Simulation summary

HSE06 run on BaAuAl₆ (space group #123), neutral Au-on-Al antisite (AuAl) (5-fold site), relative to the pure elements, supercell of 32 atoms (remark: doubtful: it includes the strain energy of another functional's geometry) finished: E_form = -1.09 eV
GAM run on Ta₅Nb₂MoC₈ (space group #12) finished: density of electronic states g(E) within roughly 0.4 eV on either side of the Fermi level = 0.340 states/eV per atom
r²SCAN+D3(BJ)-ATM run on YScAsTe (space group #160), (112̄0) surface plane, slab thickness = 6.0 Å finished: vacuum work function = 3.46 eV
PBEsol run on MoP (space group P-6m2) finished: volume per atom = 14.1 Å³ per atom; vs expt.: volume 14.35 Å³/atom (diffraction)
LDA run on As4Sb4TeSe5 (space group P2/m) (remark: doubtful: it includes the strain energy of another functional's geometry) finished: mixing energy relative to As₂Sb₂Te₃ and As₂Sb₂Se₃ in the R3̄m structure = 14.38 meV/atom
HSE06 run on Y2ZnSnN4 (space group Pm) finished: calculated electronic band gap = 1.14 eV
PBEsol+D3 run on InGa3As4 (space group Pm), neutral In interstitial, 32-atom cell (remark: doubtful: a label or description may not fit the structure that was computed) finished: calculated gap between the highest occupied and lowest unoccupied levels = 0.000 eV
r²SCAN+SOC run on Zr₁₂In₃Ga (space group #123) finished: density of electronic states g(E) within roughly 0.4 eV on either side of the Fermi level = 0.869 states/eV per atom
PBEsol run on HfPdSi (space group #62) finished: volume per atom = 15.8 Å³ per atom; vs expt.: volume 16.05 Å³/atom (diffraction)
HSE06 run on Mn2Rh2CoIrSi2 (space group P-4m2) finished: magnetic moment per atom = 1.26 Bohr magnetons per atom
r2SCAN run on cubic CuRh₂O₄, F atom occupying an O lattice site (FO), 1 out of 16 (remark: doubtful: the cells may differ in a second way, such as a distortion that only some of them made, so their differences needn't come from the stated change) finished: density of electronic states g(E) within roughly 0.4 eV on either side of the Fermi level = 0.490 states/eV per atom, electron spin polarization in an energy window around E_F = -39.91 %
PBEsol run on Ga3Al5P2As6 (space group R3m), neutral Ga vacancy (site 1 of 3), 48-atom cell, from the pure elements (remark: doubtful) finished: E_form = 3.31 eV
r2SCAN run on Nb₃N (space group #62), (100) surface plane, slab thickness = 11.0 Å finished: vacuum work function = 3.61 eV
PBEsol run on NpS (space group #225) finished: density of electronic states g(E) within roughly 0.4 eV on either side of the Fermi level = 2.814 states/eV per atom, electron spin polarization in an energy window around E_F = 78.96 %, Hill-averaged shear modulus G_H = 54.98 GPa, polycrystalline Young's modulus (Hill) = 140.8 GPa, C11 = 308.0 GPa, C12 = 6.40 GPa
r²SCAN+rVV10 run on BaSrHgSn (space group #216), neutral Ba-on-Hg antisite (BaHg), calculated in a cell of 32 atoms (remark: doubtful: the moment doesn't fit the electron count, so bands are partly filled on this k-mesh) finished: total spin magnetic moment of the cell = 0.517 μ_B, largest atomic spin magnetic moment = 0.063 μ_B
r2SCAN run on Fe2CoAl (space group F-43m), (110) surface, 8.0 Å film finished: calculated electronic band gap = 0.00 eV
r2SCAN run on La3Co2Ge4 (space group C2/m), Bi substituting for Ge (3-fold site), 1 in 12 finished: density of electronic states g(E) within roughly 0.4 eV on either side of the Fermi level = 0.648 states/eV per atom
MACE-MPA-0 (machine-learned potential) run on Pd2NiSn4 (space group R-3m) finished: Hill-averaged shear modulus G_H = 26.82 GPa, polycrystalline Young's modulus (Hill) = 72.67 GPa, C11 = 112.7 GPa, C12 = 73.27 GPa, C13 = 65.52 GPa, C33 = 118.0 GPa
SevenNet-l3i5 (machine-learned potential) run on LaSc2Al2 (space group P4/mbm) finished: lowest Γ-point phonon frequency excluding acoustic modes (imaginary reported as negative) = 20.75 cm^-1
HSE06 run on 1T-PtS2 (space group P-3m1) finished: calculated largest energy gap near the Fermi level = 1.195 eV, calculated gap between the highest occupied and lowest unoccupied levels = 1.195 eV; vs expt.: band gap 0.95 eV (layer-type structure)
HSE06 run on Hf₂VPtN (space group #123), neutral Pt vacancy (Vac_Pt), calculated in a cell of 30 atoms finished: total spin magnetic moment of the cell = 8.931 μ_B, largest atomic spin magnetic moment = 1.630 μ_B
PET-MAD-S 1.6 (machine-learned potential) run on Ca₂Cu₃Ge (space group #194) finished: ΔH_f = -0.28 eV/atom
LDA run on MnFe₂Ni₃ (space group #123), (101) surface plane, slab thickness = 4.8 Å finished: vacuum work function = 4.47 eV
vdW-DF-cx+U+SOC run on ZnReF₆ (space group #148) finished: largest atomic spin magnetic moment = 2.382 μ_B, largest orbital moment magnitude on any atom = 0.152 μ_B